Calculated properties

* BaLaAl2O6 [Fm-3m]: SevenNet-l3i5 (machine-learned potential) volume per atom 12 A^3/atom
* delafossite CuLaO2, +3% uniaxial strain along [11-20]: HSE06 a-axis lattice constant 3.838 Å, unit-cell edge length c 16.91 Å, mass density 5.312 g/cm³, mean nearest-neighbour distance 1.962 Å, shortest La–neighbor distance in the first coordination shell 2.427 Å, maximum first-shell bond length around lanthanum 2.471 Å [expt.: unstrained CuLaO2 (R-3m): a = 3.83, c = 17.1 Å (diffraction)]
* Cu3CaB2 [#191]: r2SCAN ρλ along the c-axis 7.750 10⁻¹⁶ Ω m²
* SnAuAg4 [#5], -2.4% uniaxial strain along [001]: PBEsol DOS within ~0.2 eV of EF 0.267 states/eV per atom, uniaxial stress (tension positive) -2.258 GPa
* MgC2 (magnesium acetylide) [#136], +1.6% biaxial strain in the (110) plane: LDA wavenumber of the lowest-lying optical phonon at the Brillouin zone centre (negative if imaginary) -130.2 cm^-1, mean electronic dielectric constant ε∞ 4.239, direction-averaged n(0) 2.059
* RuIrTiGe [#119]: HLE17 DOS within ~0.2 eV of EF 0.325 states/eV per atom, average vF 5.561 10⁵ m/s
* CsRbTlInTe2 [Pm]: HSE06 formation energy from the elements -0.7 eV per atom
* SrRa2Br6 [#189]: PBEsol me* 0.41 m_0
* Bi2Ca2SrBaO [#107]: vdW-DF3-opt2 wavenumber of the lowest-lying optical phonon at the Brillouin zone centre (negative if imaginary) 52.17 cm^-1
* Ga3PAsSb [Cm]: LDA (remark: doubtful: it includes the strain energy of another functional's geometry) formation energy from the elements -0.3 eV per atom
* Pd3Ag3Sn2 [P-6m2]: PBEsol c33 216.2 GPa, c44 34.56 GPa, νH 0.380, longitudinal sound speed in the polycrystalline material 4.132 km s⁻¹, polycrystalline shear wave velocity 1.818 km s⁻¹, Debye temperature ΘD from the average sound velocity 238.8 K
* Ni2Co5Mn [#139], on the lattice of MnCo5Pt2: HSE06 DOS within ~0.2 eV of EF 0.376 states/eV per atom, spin polarization near the Fermi level -34.79 %, highest spin magnetic moment among all atomic sites 4.079 Bohr magnetons
* TiS2 [P21/c]: CHGNet 0.3.0 (machine-learned potential) wavenumber of the lowest-lying optical phonon at the Brillouin zone centre (negative if imaginary) 90.58 cm^-1
* AgSrSi3 [#107], +2.4% biaxial strain in the (110) plane: PBEsol+D3(BJ) volume per atom 19 A^3/atom
* Al4AsSbBi2 [P2/m], at 1 GPa: HSE06 wavenumber of the lowest-lying optical phonon at the Brillouin zone centre (negative if imaginary) -25.40 cm^-1
* InSiP [#160]: WC calculated minimum direct band gap 0.794 eV
* ZnAu2Cu [#99]: HSE06 calculated band gap 0.0 eV
* LaCuAl2Ga [I4mm], +1.5% biaxial strain in the (001) plane: PBEsol volume per atom 19 A^3/atom
* Zn2SrBaGe2 [#164]: MACE-MPA-0 (machine-learned potential) formation energy from the elements -0.5 eV per atom
* BeSiAs2 [#33]: HISS calculated band gap 1.8 eV
* In2CuAsTe2 [#119]: vdW-DF2 K0 34 GPa
* V2ScYO8 [#82], -1.5% biaxial strain in the (001) plane: r2SCAN (remark: without LO-TO splitting) highest Γ-point phonon frequency 856 cm^-1
* Ti2S [#194]: GFN1-xTB (tight binding) DOS within ~0.2 eV of EF 2.974 states/eV per atom
* Al3GaN2As2 [#156]: MS1 calculated band gap 0.0 eV